Calculated properties

| Formula | Space group | System | Method | Remark | Result | experiment |
|---|---|---|---|---|---|---|
| TiSiGe | #38 | (010) biaxial strain, ε = -1.5% | HISS | - | density of states within about 0.2 eV of the Fermi energy 0.163 states/eV per atom; energy difference ΔE with respect to the unstrained lattice 6.271 meV/atom; mean in-plane stress (negative in compression) -4.650 GPa | - |
| TlAu2PO4 | #121 | - | HSEsol | - | calculated min. direct gap 1.981 eV; median optical transition energy E_med 7.203 eV | - |
| BaCaMnCoO5 | I4/mmm | +2% uniaxial strain along [001] | optPBE-vdW | - | total magnetic moment per atom 0.53 Bohr magnetons per atom | - |
| GaCuS2 | #166 | - | DFT-PBEsol | - | m_e* 0.30 mₑ | GaCuS2 (I-42d): electron mass = 0.13 m_e (phase-shift-difference) |
| CoTeBr | P21/m | - | SCAN | - | harmonic mean of the directional hole effective masses 1.480 mₑ | - |
| rock-salt CoO | #225 | (110) biaxial strain, ε = -1.6% | LAK | not the ground state | density of states within about 0.2 eV of the Fermi energy 1.597 states/eV per atom; average band velocity magnitude at E_F 0.984 10⁵ m/s; spin polarization P close to the Fermi level -99.85 %; maximum atom-resolved spin moment 2.701 μB | unstrained CoO (Fm-3m): ordered moment = 3.8 μB (for Co, bulk) |
| Zr2RhCu3Al2 | #156 | - | PET-OMat-S (machine-learned potential) | - | ΔE_f -0.50 eV per atom | - |
| NaLa2TaO6 | P21/c | +0.8% biaxial strain in the (100) plane | DFT-PBEsol | - | energy difference ΔE with respect to the unstrained lattice 0.934 meV/atom; mean in-plane stress (negative in compression) 1.585 GPa | - |
| Na5InF8 | #12 | - | DFT-HSE06 | - | theoretical density 3.001 g/cm^3; average nearest-neighbor distance ⟨d_NN⟩ 2.139 Å; lattice parameter along the a axis 11.45 Å; lattice parameter b 6.611 Å; c-axis lattice parameter 6.762 Å; angle β between the conventional lattice vectors a and c 124.3 degrees | - |
| SiO2 | #1 | - | DFT-PBEsol | without LO-TO splitting | highest optical phonon frequency at Γ 1181 1/cm | SiO2 (rutile (stishovite), P42/mnm): highest zone-centre phonon = 967 cm⁻¹ (Raman scattering) |
| ZrCoGe | #62 | (001) plane strained biaxially by +1%, remaining dimensions unchanged | DFT-r2SCAN | - | density of states within about 0.4 eV of the Fermi energy 0.674 states/eV per atom; energy difference ΔE with respect to the unstrained lattice 3.515 meV/atom; mean in-plane stress (negative in compression) 3.526 GPa | - |
| Re2Ti2S3Te5 | #156 | - | DFT-HSE06 | - | calculated band gap 0.00 eV | - |
| Tl3ClBr2 | #164 | - | DFT-r2SCAN | - | ΔE_f -1.10 eV per atom | - |
| Zr2Nb2B3 | #12 | - | DFT-r2SCAN | - | density of states within about 0.2 eV of the Fermi energy 0.460 states/eV per atom | - |
| Ge4SeTe3 | Pm | +0.8% uniaxial strain along [100] | evGW0@r2SCAN | - | calculated band gap 0.20 eV | - |
| ScInO3 | #31 | keeping the YScO3 lattice | DFT (LDA) | - | calculated min. direct gap 1.964 eV | - |
| AuCl3 | #14 | - | rev-vdW-DF2 | - | calculated min. direct gap 1.112 eV | - |
| InSnCrCl6 | #143 | - | N12 | - | total magnetic moment per atom 0.33 Bohr magnetons per atom | - |
| NaAs4N3O6 | #191 | - | vdW-DF-C09 | doubtful: it includes the strain energy of another functional's geometry | ΔE_f -0.88 eV per atom | - |
| PdSnTeSe3 | #4 | [010] axis strained uniaxially by -2% | DFT-r2SCAN | - | atomic volume 26.5 A^3/atom | - |
| InGa6Sb7 | #146 | - | TM | doubtful: it includes the strain energy of another functional's geometry | ΔE_f -0.07 eV per atom | - |
| BiAuF6 | #225 | - | SevenNet-l3i5 (machine-learned potential) | without LO-TO splitting | highest optical phonon frequency at Γ 380 1/cm | - |
| LiPbBr3 | #221 | - | DFT-r2SCAN | doubtful | m_e* 0.22 mₑ | - |
| Zn3P2O8 | #2 | [010] axis strained uniaxially by -0.75% | evGW0@PBEsol | - | calculated band gap 6.16 eV | - |